First-principles data

Q: What does HSE06 hybrid DFT give for orthorhombic MgV2S4 [Pnnm] (using the MgNb2S4 cell parameters)?
A: The calculated E_gap is 0.53 eV.

Task: estimate the PBE0 result for triclinic C4H6N2O4 [P-1] (at 2 GPa).
Answer: calculated E_gap 5.33 eV

Task: estimate the r2SCAN+SOC result for hexagonal PtAg3 [P63/mmc] (P63/mmc starting geometry).
Answer: formation energy per atom 0.14 eV/atom

Q: What does GLLB-SC give for orthorhombic KNaTa2O6 [Amm2] (at 7.5 GPa)?
A: The calculated E_g (direct) is 4.798 eV.

When MnAlGe (P4/nmm) is measured, the volume is 15.15 Å³/atom (diffraction).
Task: estimate the DFT (PBEsol) result for orthorhombic MnAlGe [Pmmn] (up-up-down-down spin configuration).
Answer: atomic volume 14.5 Å^3/atom

Task: estimate the r2SCAN meta-GGA result for UNi5 [F-43m] (+1% biaxial strain in the (001) plane).
Answer: E_strained − E_unstrained 2.079 meV/atom and ⟨σ_∥⟩ (tension positive) 2.661 GPa

Q: What does MS1 give for cubic Cs2LiBiCl6 [Fm-3m]?
A: The atomic volume is 30.7 Å^3/atom.

Task: estimate the HSE06+D3(BJ) result for Nb3TeS5 [P31m].
Answer: mean density of states in a window of roughly ±0.2 eV centred on E_F 0.430 states/eV per atom

Q: What does rev-vdW-DF2 give for HI3 [P21/m]?
A: The formation energy per atom is -0.23 eV/atom.

Q: What does MACE-MPA-0 (machine-learned potential) give for cubic NaBaZrNbO6 [F-43m]?
A: The atomic volume is 14.2 Å^3/atom.

Q: What does DFT (PBEsol) give for orthorhombic MgGa2SnN4 [Pmm2]?
A: The electron effective mass m* is 0.11 m_0.

Q: What does r2SCAN meta-GGA give for tetragonal LaCoSn [P4/nmm] (remark: doubtful)?
A: The frequency of the lowest Γ-point optical mode (negative values denote imaginary frequencies) is 80.07 1/cm.

Q: What does HSE06 hybrid DFT give for rhombohedral CaSn2Bi2 [R-3m] (-3% (10-10) biaxial strain)?
A: The calculated E_gap is 0.00 eV.

Task: estimate the PET-OMat-S (machine-learned potential) result for monoclinic PdPt2Ni4 [C2/m] (remark: without LO-TO splitting).
Answer: highest phonon wavenumber at q = 0 (without LO–TO splitting) 252 1/cm

Q: What does r2SCAN meta-GGA give for monoclinic HgMnSSe [Cm]?
A: The net magnetization is 1.25 μ_B/atom.

Q: What does B1WC give for monoclinic Pb2MgZnSe4 [Pm] (using the Pb2CdZnSe4 cell parameters)?
A: The calculated E_gap is 2.30 eV.

Task: estimate the PET-OMat-S (machine-learned potential) result for Ni2AuZn [P4/mmm].
Answer: stiffness matrix element C44 90.26 GPa, Poisson's ratio (Voigt–Reuss–Hill average) 0.359, speed of sound (longitudinal, polycrystalline) 4.275 km s⁻¹, transverse elastic wave velocity in the polycrystal 2.002 km s⁻¹ and θ_D^el 283.6 K

Q: What does r2SCAN meta-GGA give for monoclinic In3Ga2AlP6 [Pm] (at 3 GPa)?
A: The atomic volume is 22.1 Å^3/atom.

Task: estimate the MS-PBEl result for tetragonal Pt4Ni3Ga [I4/mmm].
Answer: calculated E_gap 0.00 eV

Q: What does r2SCAN meta-GGA give for cubic NaBaTiBiO6 [F-43m] (+1% (001) biaxial strain)?
A: The atomic volume is 13.5 Å^3/atom.

Q: What does PBEsol+SOC give for tetragonal Fe4IrCoGe2 [P-4m2]?
A: The net magnetization is 1.24 μ_B/atom.

Q: What does rev-vdW-DF2 give for rhombohedral CaAgTeBr [R-3m]?
A: The electron effective mass m* is 0.24 m_0.

Q: What does HSE12 give for trigonal Ga5Al3Se5S3 [P3m1] (at 1.5 GPa)?
A: The calculated E_gap is 1.77 eV.

Q: What does SevenNet-0+D3(BJ) (machine-learned potential) give for Sr2TeI2 [R-3m]?
A: The bulk modulus K is 18 GPa.